DFT results

crystal  symmetry  system  functional  result  experiment
Au  -  (111) surface, 9.5 Å slab  r2SCAN+D3(BJ)  N(E) within ~0.2 eV of EF 0.294 states/eV per atom  -
chalcopyrite CuAlSe₂  -  -  MACE-MPA-0 (machine-learned potential)  V/N 22 Å^3/atom  volume = 21.54 Å³/atom (diffraction)
ordered Sn₀.₅Si₀.₅C  P4̄m2, No. 115  -  GW (G₀W₀@PBE)  calculated band gap 1.7 eV  -
ordered PbS₀.₅Se₀.₅  P4/mmm, No. 123  (110) surface, 6.0 Å slab  PBE0@PBE  calculated band gap 2.6 eV  bulk PbS0.5Se0.5 (alloy, Fm-3m): band gap = 0.33 eV (300 K)
ScIn₂Ga₃Al₆P₁₂  P1, No. 1  -  DFT (LDA)  ΔEf -0.5 eV/atom  -
NbMoS₄  Cm, No. 8  point defect Bi_S (site 1 of 4), substituted fraction x = 1/24  r2SCAN+D3(BJ)  lattice parameter a 12.46 Å; b lattice parameter 3.255 Å; length of lattice vector c 5.621 Å; average nearest-neighbor distance at the 3-coordinate dopant site 2.990 Å; relative change in volume per atom 1.493 %  -
CoSO  P3m1, No. 156  neutral point defect Vac_S, 27-atom supercell  rev-vdW-DF2  average outward relaxation of the first-neighbor shell around the defect 0.120 Å; maximum displacement of a host atom from its unrelaxed position 0.141 Å  -
TiWCu₂  P4mm, No. 99  -  PET-MAD-S 1.6 (machine-learned potential)  excess enthalpy over a mechanical mixture of P4/nmm TiCu and P4/nmm WCu 41.80 meV/atom  -